Formula; Space group; System; Theory; Remark; Result; expt.
silver aluminium telluride; I-42d, No. 122; r2SCAN+rVV10 optimized structure; HSE06; -; computed smallest direct band-gap energy Eg,dir 2.12 eV; band gap 2.27 eV (chalcopyrite, direct)
sigma-Ta2Al; P42/mnm, No. 136; -; RPBE; -; "unit-cell edge length a 10.001 angstrom; c 5.249 angstrom"; a = 9.828, c = 5.232 Å (Nb2Al type)
orthorhombic CuGeO3; Pmma; -; r2SCANh; -; ΔHf -1.42 eV/atom; -
α-VIr; Cmmm, No. 65; -; GGA-PBEsol; -; average volume per atom 13.4 Å³ per atom; volume 13.67 Å³/atom (diffraction)
CaC2-type lutetium dicarbide; I4/mmm, No. 139; -; MS2; -; average volume per atom 12.6 Å³ per atom; -
Tl2Hg3S4; C2/c; -; HSE06; -; ΔHf -0.29 eV/atom; -
garnet-type Co3Al2Si3O12; -; -; PET-OMat, Reuss's bound at 300 K, on a structure that the potential relaxed and DFT didn't; -; bulk modulus K 157 GPa; -
magnesite (MgCO3); R-3c; -; GGA-PBEsol; of the electrons alone, at long wavelengths; "refractive index 1.68; birefringence magnitude 0.192"; refractive index 1.65 (magnesite, at 589 nm, mean of the principal indices), size of the birefringence 0.191 (magnesite, at 589 nm, uniaxial negative)
eta-TiNi3; -; -; GGA-PBE; -; bulk modulus K 193 GPa; -
Sm2Ti2O5S2; I4/mmm, No. 139; -; vdW-DF-cx; -; "unit-cell edge length a 3.809 angstrom; c 22.921 angstrom"; a = 3.819, c = 22.964 Å (diffraction)
rock-salt lanthanum phosphide; -; -; r2SCANh; -; average volume per atom 28.0 Å³ per atom; volume 27.34 Å³/atom (diffraction)
CdIn2S4; Fd-3m; -; BLYP; -; ΔHf -0.60 eV/atom; -
C-type lanthana; -; -; GGA-PBEsol; -; average volume per atom 17.9 Å³ per atom; volume 18.62 Å³/atom (diffraction)
europium(III) phosphate; P21/c, No. 14; -; rVV10; -; magnetization M 1.00 μB/atom; -
rhombohedral vanadium(III) oxide; -; -; r2SCAN0; -; "C33 364 GPa; C44 106 GPa; C66 105 GPa"; C33 336 GPa (high-temperature metallic phase, 273 K), C44 80 GPa (trigonal, single crystal, 293 K, ultrasonic)
PbFCl-type lanthanum oxychloride; -; -; LAK; -; "unit-cell edge length a 4.160 angstrom; c 7.001 angstrom"; a = 4.109, c = 6.865 Å (PbFCl type)
alpha-manganese arsenide; P63/mmc, No. 194; -; HSEsol; -; magnetization M 2.00 μB/atom; saturation moment per atom 1.7 μB (NiAs type, extrapolated to 0 K, magnetization)
ferric oxychloride; Pmmn, No. 59; -; BEEF-vdW, Reuss's bound, as under hydrostatic pressure; -; bulk modulus K 25 GPa; bulk modulus 45 GPa (FeOCl type, 6 K, XRD equation of state)
wurtzite GaN; P63mc; -; HSE06; -; computed band-gap energy 3.21 eV; band gap 3.4 eV (wurtzite, at Γ)
lithium tetrafluoroberyllate; R-3, No. 148; -; GGA-PBEsol; -; average volume per atom 10.9 Å³ per atom; volume 10.82 Å³/atom (diffraction)
Cr3Si-type triniobium aluminide; -; -; HSE06; -; ΔHf -0.25 eV/atom; formation enthalpy -77 kJ/mol (powder, 298 K, Knudsen effusion vapour pressure)
antifluorite Mg2Sn; Fm-3m; -; LAK; -; unit-cell edge length a 6.823 angstrom; a = 6.76 Å (cF12)
perovskite gadolinium scandate; -; using the r²SCAN-relaxed structure; PBE0; -; computed smallest direct band-gap energy Eg,dir 6.95 eV; -
K3SmGa3B12S12I; P6322, No. 182; -; MS2; -; "unit-cell edge length a 12.925 angstrom; c 9.306 angstrom"; a = 12.921, c = 9.318 Å (293 K, diffraction)